First-principles data

1. Ba₂Sn (#62): DFT (r2SCAN) ΔEf -0.77 eV atom⁻¹
2. A-type Y₂O₃: DFT (r2SCAN) (remark: without LO-TO splitting) highest-frequency Γ mode without LO–TO splitting 503 cm^-1; vs observed: Y2O3 (Ia-3): highest zone-centre phonon = 592 cm⁻¹ (powder, Raman)